First-principles data

Y6ScAlN8 (P2/m)
functional: MACE-MPA-0 (machine-learned potential)
bulk modulus: 165 GPa

trigonal Ac2SeTeH2 (P-3m1, no. 164), keeping the Ac2SeTeF2 lattice
functional: SevenNet-l3i5 (machine-learned potential)
bulk modulus: 39 GPa

Fe7Ni5 (Pmm2)
functional: EAM (force field)
bulk modulus: 139 GPa

tetragonal In2ZnNb3 (P4/mmm, no. 123), keeping the Zr3ZnIn2 lattice
functional: GGA-PBEsol
bulk modulus: 80 GPa

hexagonal CuNiNa2As2 (P-6m2, no. 187)
functional: MACE-MPA-0 (machine-learned potential)
bulk modulus: 44 GPa

Cr2SnC (R3m)
functional: GGA-PBEsol
bulk modulus: 147 GPa

hexagonal CuNiCo4 (P-6, no. 174)
functional: GGA-PBEsol
bulk modulus: 226 GPa

BiSF (P63mc)
functional: rev-vdW-DF2
bulk modulus: 53 GPa

rhombohedral SnZn4Mn (R3m, no. 160)
functional: PET-OMat-S (machine-learned potential)
remark: doubtful
bulk modulus: 59 GPa

hexagonal Cu6SbSn (P-6m2, no. 187)
functional: GGA-PBEsol
bulk modulus: 123 GPa

InGaN2 (P3m1)
functional: GGA-PBEsol
bulk modulus: 154 GPa

hexagonal PbIrZr (P-62m, no. 189)
functional: PET-MAD-S 1.6 (machine-learned potential)
bulk modulus: 149 GPa

orthorhombic MnCoFe (Pnma, no. 62)
functional: GGA-PBEsol
bulk modulus: 315 GPa

NiAg2CuAl4 (P3m1)
functional: PET-OMat-S (machine-learned potential)
bulk modulus: 108 GPa

cubic inverse perovskite Ca3GeO
functional: r²SCAN
bulk modulus: 65 GPa

PbZnOTe (P63mc)
functional: MACE-MPA-0 (machine-learned potential)
bulk modulus: 41 GPa

monoclinic Ta5Zr3N6 (C2/m, no. 12), keeping the Ta5Nb3N6 lattice
functional: PET-OMat-S (machine-learned potential)
bulk modulus: 312 GPa

orthorhombic Pt2Rh3Co3 (Pmm2, no. 25)
functional: MACE-MPA-0 (machine-learned potential)
bulk modulus: 232 GPa

hexagonal NiVSb (P63/mmc, no. 194)
functional: GGA-PBEsol
bulk modulus: 165 GPa

tetragonal Pd6IrCr (P4/mmm, no. 123)
functional: GGA-PBEsol
remark: doubtful
bulk modulus: 213 GPa

Ta2In (I4/mmm)
functional: PET-OMat-S (machine-learned potential)
bulk modulus: 146 GPa

tetragonal Mo2W2AlTa (I4/mmm, no. 139)
functional: PET-OMat-S (machine-learned potential)
bulk modulus: 224 GPa

tetragonal Sn2Cu4Eu (I4/mcm, no. 140)
functional: PET-OMat-S (machine-learned potential)
bulk modulus: 79 GPa

cubic LaN (Fm-3m, no. 225), keeping the ThN lattice
functional: r²SCAN
bulk modulus: 171 GPa
experiment: LaN (Fm-3m): bulk modulus 135.5 GPa (powder, high-pressure XRD)

rhombohedral Hg5Cd2S7 (R3m, no. 160)
functional: Stillinger-Weber (force field)
bulk modulus: 66 GPa

trigonal GaIrCr (P3m1, no. 156)
functional: GGA-PBEsol
remark: doubtful
bulk modulus: 208 GPa

monoclinic HgPbSe2 (C2/m, no. 12)
functional: MACE-MPA-0 (machine-learned potential)
bulk modulus: 45 GPa

tetragonal CuAl2 (I4/mmm, no. 139)
functional: PET-OMAD-S (machine-learned potential)
bulk modulus: 96 GPa
experiment: CuAl2 (I4/mcm): bulk modulus 117 GPa (powder, equation of state fit)

rhombohedral ordered Mg0.5Zn0.5In (R-3m, no. 166)
functional: PET-MAD-S 1.6 (machine-learned potential)
bulk modulus: 46 GPa

CoIn4 (Im-3m)
functional: HSE
bulk modulus: 54 GPa

tetragonal AgCsC2 (P42/mmc, no. 131)
functional: r²SCAN
bulk modulus: 24 GPa

orthorhombic CoMn (Pnma, no. 62)
functional: r²SCAN
bulk modulus: 308 GPa